Task: estimate the r²SCAN+rVV10 result for ZnIn2Te4 [I-4].
Answer: atomic volume 33.4 A^3/atom

In the lab, ZrB12 (Fm-3m) shows a volume of 7.82 Å³/atom (293 K, diffraction).
Q: What does vdW-DF2 give for ZrB12 (zirconium dodecaboride) [Fm-3m, #225]?
A: The atomic volume is 8.0 A^3/atom.

Task: estimate the LAK result for epsilon-iron monosilicide.
Answer: atomic volume 11.4 A^3/atom

Task: estimate the LAK result for MnBr2 (manganese(II) bromide) [P-3m1, #164].
Answer: atomic volume 28.0 A^3/atom

As measured, RbPSe6 (Pca21) has a volume of 28.92 Å³/atom (293 K, diffraction).
Q: What does r²SCAN+D4 give for RbPSe6 [Pca2_1, #29]?
A: The atomic volume is 29.9 A^3/atom.

When NiMn (P4/mmm) is measured, the volume is 11.89 Å³/atom (diffraction).
Q: What does optB86b-vdW give for NiMn [P4/mmm, #123]?
A: The atomic volume is 11.4 A^3/atom.

Experiment gives Zn (P63/mmc) a volume of 15.21 Å³/atom (diffraction).
Q: What does MS2 give for hcp Zn [P63/mmc]?
A: The atomic volume is 14.0 A^3/atom.

Task: estimate the optB88-vdW result for TiBr2 (titanium dibromide) [P-3m1, #164].
Answer: atomic volume 25.0 A^3/atom